Calculated properties

When willemite-II silicon nitride is calculated with PBE, the calculated band gap is 4.06 eV. Experimentally, Si3N4 (γ, spinel, Fd-3m) has a band gap of 5.05 eV (direct).
We ran LAK on GeSn2N4 (space group Pm) and found that its average electron effective mass is 0.16 m₀.
When TaNb2C3 (space group Immm) (on the lattice of TaNb2N3) is calculated with r2SCAN, the electronic DOS in a window of about ±0.2 eV centered on the Fermi energy is 0.304 states/eV per atom.
We ran SevenNet-0 (machine-learned potential) on La2GaAlO6 (space group C2/m) (+1% isotropic strain within the (001) plane) and found that its mean atomic volume is 11.8 Å3/atom.
When CoNiRu (space group Imm2) is calculated with PBEsol, the mean atomic volume is 11.2 Å3/atom.
We ran PBEsol on CSi7 (space group R3) (-1% uniaxial strain along [11-20]) and found that its calculated band gap is 0.00 eV.
When Mn3VGeO7 (space group P6_3) is calculated with PBE+U, the E_f is -2.16 eV per atom.
When rhombohedral chromium trichloride (space group R-3) (-2.25% strain applied along the [11-20] axis) is calculated with rVV10, the magnetic moment per atom is 0.75 Bohr magnetons per atom. In the lab, unstrained CrCl3 (rhombohedral low-temperature phase, R-3) shows a saturation moment per atom of 0.75 μB (in a saturating field, 2 K, magnetization).
We ran PBEsol on PbFCl-type BaFBr (-1.2% strain applied along the [110] axis) and found that its strain averaged over the two transverse directions is 0.390 %.
We ran PBE on cuprite (copper(I) oxide) (+2.4% isotropic strain within the (111) plane) and found that its elastic strain energy is 2.364 meV atom⁻¹.
When TaVO5 (space group I4mm) (on the lattice of TaNbO5) is calculated with PBE, the average nearest-neighbor distance is 1.878 Å and the average nearest-neighbor distance at the 5-coordinate V site is 1.870 Å.
When aluminium niobate (space group P2_1/c) (under 6 GPa) is calculated with PBEsol (remark: doubtful), the average electron effective mass is 1.10 m₀.
We ran PBEsol on pyrochlore lutetium titanate (under 2 GPa) and found that its average electron effective mass is 0.94 m₀.
We ran r2SCAN on SnCdS2 (space group P4/mmm) (on the lattice of SnGeS2) (remark: doubtful) and found that its Fermi velocity averaged over the Fermi surface is 6.919 10⁵ m/s.
We ran r²SCAN+D3(BJ) on cuprous bromide-IV (space group P4/nmm) and found that its calculated E_g^dir is 1.367 eV. In the lab, CuBr (γ, cubic, F-43m) shows a band gap of 3.08 eV (direct, at low temperature).
We ran PET-MAD-S 1.6 (machine-learned potential) on Ga3AlSb2As2 (space group Cm) and found that its bulk modulus K is 56 GPa.
When hafnium diselenide (space group I-42d) is calculated with RPBE, the calculated E_g^dir is 2.254 eV. Measurements on HfSe2 (1T, P-3m1) find a smallest direct gap of 2.02 eV (reflectivity).
When Cs2AuAsCl6 (space group P4/mmm) is calculated with PBEsol, the mean atomic volume is 27.6 Å3/atom.
We ran LDA on FeCoPtNi (space group Pmmm) and found that its magnetic moment per atom is 1.33 Bohr magnetons per atom. As measured, Fe0.25Co0.25Ni0.25Pt0.25 (alloy, Fm-3m) has a saturation moment per atom of 1.456 μB (50 K, isothermal magnetization curve).
When cubic SrTiO3 (space group Pm-3m) (started as Pmmm) is calculated with LDA, the E_f is -3.60 eV per atom. In experiments on it, the formation enthalpy is -400.9 kcal/mol, or -3.477 eV/atom (298 K).
When BeCdZnS3 (space group P3m1) is calculated with MACE-MPA-0 (machine-learned potential), the bulk modulus K is 63 GPa.
We ran PET-OMAD-S (machine-learned potential) on ordered Hg0.5Zn0.5S (space group R3m) (at the lattice parameters of HgZnSe2) and found that its minimum optical phonon frequency ω_min at the Γ point (imaginary modes negative) is 47.39 cm⁻¹.
When Sb2MnFeO6 (space group R3) (+3% strain applied along the [0001] axis) is calculated with PBEsol, the σ_uniaxial (tensile > 0) is 2.464 GPa.
When Al3P2As (space group P3m1) (+0.75% strain applied along the [0001] axis) is calculated with MS2, the mean atomic volume is 21.4 Å3/atom.